PBEsol+U run on MgTiO3 (P4mm) finished: cell volume per atom = 12.3 Å³/atom; vs observed: MgTiO3 (R-3): volume 10.25 Å³/atom (diffraction)
DFT-PBE run on SnSi3O8 (Cmmm), biaxially strained by -1% in the (001) plane finished: cell volume per atom = 9.0 Å³/atom